DFT results

alpha-sodium vanadium trioxide by SOGGA => computed band gap 3.4 eV; vs experiment: band gap = 3.1 eV (powder, 295 K, diffuse reflectance)